Calculated properties

Q: What does PBEsol give for HfCoNiSi2 (I-4m2)?
A: The volume is 13.1 A^3/atom.

Task: estimate the PBEsol result for In2ScAlN4 (I-4).
Answer: volume 13.8 A^3/atom

As measured, TiO2 (P42/mnm) at ambient pressure has a volume of 10.40 Å³/atom (diffraction).
Q: What does GFN1-xTB (tight binding) give for bronze-phase titanium dioxide (under 2 GPa pressure)?
A: The volume is 10.4 A^3/atom.

Experiment gives YNbO4 (C2/c) at ambient pressure a volume of 12.22 Å³/atom (diffraction).
Task: estimate the LAK result for YNbO4 (Cmmm) (at 3 GPa).
Answer: volume 13.3 A^3/atom

Task: estimate the MACE-MPA-0 (machine-learned potential) result for CSi3 (R3m, no. 160).
Answer: volume 14.7 A^3/atom

Task: estimate the MEAM (force field) result for Co5Ni4Mn (P3m1, no. 156) ([1-100] axis strained uniaxially by -1.5%).
Answer: volume 11.1 A^3/atom

When AgNO3 (Pbca) is measured, the volume is 12.97 Å³/atom (diffraction).
Task: estimate the LDA result for silver nitrate (R-3c, no. 167).
Answer: volume 11.9 A^3/atom

Q: What does rigid-ion Morse (force field) give for GeTiO4 (P312, no. 149) (-1% biaxial strain parallel to (0001)) (remark: doubtful)?
A: The volume is 21.8 A^3/atom.

Q: What does PET-MAD-S 1.6 (machine-learned potential) give for rock-salt calcium selenide (Fm-3m, no. 225)?
A: The volume is 26.2 A^3/atom.

Q: What does SevenNet-l3i5 (machine-learned potential) give for gamma′-Fe4C (Pm-3m, no. 221) ([111] axis strained uniaxially by +3%)?
A: The volume is 10.8 A^3/atom.

Task: estimate the PBEsol result for Ge7Si (Cmm2) (-1% biaxial strain in the (001) plane).
Answer: volume 22.2 A^3/atom

Q: What does PBEsol give for RhTi2 (I4/mcm, no. 140)?
A: The volume is 15.9 A^3/atom.

As measured, unstrained V3O5 (C2/c) has a volume of 10.17 Å³/atom (diffraction).
Q: What does CHGNet 0.3.0 (machine-learned potential) give for oxyvanite (trivanadium pentoxide) (-3% biaxial strain parallel to (001))?
A: The volume is 10.6 A^3/atom.

Task: estimate the LDA result for germanium monoxide (Pmn21, no. 31).
Answer: volume 14.6 A^3/atom

Q: What does MACE-MPA-0 (machine-learned potential) give for In2NAs (Pmn21, no. 31)?
A: The volume is 21.7 A^3/atom.

Q: What does PBEsol give for PbBaSO6 (F-43m, no. 216)?
A: The volume is 15.2 A^3/atom.

Task: estimate the rev-vdW-DF2 result for VHfS4 (P-3m1, no. 164) (-3.6% biaxial strain parallel to (0001)).
Answer: volume 18.5 A^3/atom

Task: estimate the MACE-MPA-0 (machine-learned potential) result for Nb3HfO8 (Cmmm, no. 65) ([100] axis strained uniaxially by +1.6%).
Answer: volume 12.5 A^3/atom

Task: estimate the PET-OMat-S (machine-learned potential) result for AlGa5P6 (Cm, no. 8).
Answer: volume 20.9 A^3/atom

Task: estimate the MACE-MPA-0 (machine-learned potential) result for Bi2O5 (Cmmm, no. 65).
Answer: volume 17.9 A^3/atom

Q: What does PET-MAD-S 1.6 (machine-learned potential) give for Ge2Au2Te5 (P3m1, no. 156) (P3m1 ordering, 43% unlike pairs)?
A: The volume is 25.8 A^3/atom.

Q: What does PBE give for Sn4CdS5 (I4/mmm, no. 139)?
A: The volume is 25.0 A^3/atom.

Task: estimate the PBEsol result for CoSbO4 (I-4m2, no. 119).
Answer: volume 11.9 A^3/atom

Task: estimate the PBEsol result for NbTaAg2O6 (R3, no. 146) (+3% biaxial strain parallel to (0001)).
Answer: volume 12.3 A^3/atom

Task: estimate the PBEsol result for SnSi3O8 (C2, no. 5) (+3% biaxial strain parallel to (001)).
Answer: volume 16.6 A^3/atom

Measurements on unstrained TaIr3 (Pm-3m) find a volume of 14.70 Å³/atom (diffraction).
Q: What does CHGNet 0.3.0 (machine-learned potential) give for L12 TaIr3 (Pm-3m) (+0.75% biaxial strain in the (001) plane)?
A: The volume is 15.2 A^3/atom.

Q: What does EAM (force field) give for Al6CuNi (P-6m2, no. 187) (under 3 GPa pressure)?
A: The volume is 15.8 A^3/atom.

Q: What does PBE+D3(BJ) give for AlCuI3Br (Cm, no. 8) (under 1.5 GPa pressure)?
A: The volume is 27.5 A^3/atom.

Task: estimate the rigid-ion Morse (force field) result for BaCaTi2O6 (Imm2) (remark: doubtful).
Answer: volume 12.2 A^3/atom

When unstrained W (Im-3m) is measured, the volume is 15.85 Å³/atom (diffraction).
Q: What does r2SCAN give for tungsten (-4.5% biaxial strain parallel to (001))?
A: The volume is 14.9 A^3/atom.

Task: estimate the PBEsol result for Al5InGa2Sb2As6 (Pm).
Answer: volume 24.9 A^3/atom

Task: estimate the r2SCAN result for YbC6 (P63/mmc, no. 194) (-2.25% biaxial strain parallel to (0001)).
Answer: volume 10.0 A^3/atom